Calculated properties

Y$_{2}$ScGaN$_{4}$ (R3m); DFT-PBEsol (remark: without LO-TO splitting); highest-frequency Γ mode without LO–TO splitting: 606 1/cm
Ga$_{4}$NP$_{2}$As (I-42m); PET-OMAD-S+D3(BJ) (machine-learned potential) (remark: without LO-TO splitting); highest-frequency Γ mode without LO–TO splitting: 551 1/cm
L12 Ni$_{3}$Si, [110] axis strained uniaxially by +1%; GFN1-xTB (tight binding) (remark: without LO-TO splitting); highest-frequency Γ mode without LO–TO splitting: 159 1/cm
LaYHgZn (F-43m); PBEsol+SOC (remark: without LO-TO splitting); highest-frequency Γ mode without LO–TO splitting: 130 1/cm
YWO$_{4}$ (Cmmm), biaxially strained by -3% in the (001) plane, cell otherwise fixed; DFT (r2SCAN) (remark: without LO-TO splitting); highest-frequency Γ mode without LO–TO splitting: 887 1/cm
Ga$_{5}$N$_{2}$As$_{2}$Sb (R3m), +2% isotropic strain within the (0001) plane; SevenNet-0 (machine-learned potential) (remark: without LO-TO splitting); highest-frequency Γ mode without LO–TO splitting: 530 1/cm
YSc$_{2}$In$_{3}$Se$_{6}$ (C2/m); DFT-PBEsol (remark: without LO-TO splitting); highest-frequency Γ mode without LO–TO splitting: 250 1/cm
LaScO3 (R3c); DFT (r2SCAN) (remark: without LO-TO splitting); highest-frequency Γ mode without LO–TO splitting: 689 1/cm
Au$_{3}$NbSe$_{2}$Te$_{2}$ (Cmm2); DFT (r2SCAN) (remark: without LO-TO splitting); highest-frequency Γ mode without LO–TO splitting: 274 1/cm
Lu2ScInO (P4/mmm), on the lattice of Y2ScInO; DFT (r2SCAN) (remark: without LO-TO splitting); highest-frequency Γ mode without LO–TO splitting: 394 1/cm
SrAgAsO$_{4}$ (Cmcm), with the lattice vectors of CaAgAsO$_{4}$; DFT (r2SCAN) (remark: without LO-TO splitting); highest-frequency Γ mode without LO–TO splitting: 885 1/cm
SrSWO$_{6}$ (P3); SevenNet-0 (machine-learned potential) (remark: without LO-TO splitting); highest-frequency Γ mode without LO–TO splitting: 921 1/cm
B19 TiAu martensite; MACE-MPA-0 (machine-learned potential) (remark: without LO-TO splitting); highest-frequency Γ mode without LO–TO splitting: 190 1/cm
MgP2O6 (C2/m); r2SCAN+D3(BJ) (remark: without LO-TO splitting); highest-frequency Γ mode without LO–TO splitting: 1279 1/cm
BaO4 (P2/m); DFT (LDA) (remark: without LO-TO splitting); highest-frequency Γ mode without LO–TO splitting: 1217 1/cm
Cu$_{3}$Co$_{4}$Ge$_{2}$ (P-3m1); DFT-PBEsol (remark: without LO-TO splitting); highest-frequency Γ mode without LO–TO splitting: 274 1/cm
Ag$_{2}$HgSnS$_{4}$ (I-42m), [001] axis strained uniaxially by +0.5%; MACE-MPA-0 (machine-learned potential) (remark: without LO-TO splitting); highest-frequency Γ mode without LO–TO splitting: 299 1/cm
PdNiSn4 (P4/mmm); DFT-PBEsol (remark: without LO-TO splitting); highest-frequency Γ mode without LO–TO splitting: 173 1/cm
ZrCr2 (Fd-3m), on the lattice of TaCr2; SevenNet-l3i5 (machine-learned potential) (remark: without LO-TO splitting); highest-frequency Γ mode without LO–TO splitting: 420 1/cm
AuPS$_{2}$ (Pm), biaxially strained by +2% in the (100) plane, cell otherwise fixed; vdW-DF2 (remark: without LO-TO splitting); highest-frequency Γ mode without LO–TO splitting: 514 1/cm
LuWO$_{4}$ (P2/c), +1.6% isotropic strain within the (010) plane; DFT (r2SCAN) (remark: without LO-TO splitting); highest-frequency Γ mode without LO–TO splitting: 821 1/cm
zinc-blende BP, +1.5% shear deformation between [110] and [001]; DFT-PBEsol (remark: without LO-TO splitting); highest-frequency Γ mode without LO–TO splitting: 818 1/cm [measured: unstrained BP (zinc blende, F-43m): highest zone-centre phonon 794 cm⁻¹ (300 K, Raman scattering)]
NiPdZn$_{2}$As$_{2}$ (P-4m2); hybrid DFT (HSE06) (remark: without LO-TO splitting); highest-frequency Γ mode without LO–TO splitting: 233 1/cm
Bi$_{3}$InS$_{6}$ (R3m), biaxially strained by +4.5% in the (0001) plane, cell otherwise fixed; r2SCAN+D3(BJ) (remark: without LO-TO splitting); highest-frequency Γ mode without LO–TO splitting: 246 1/cm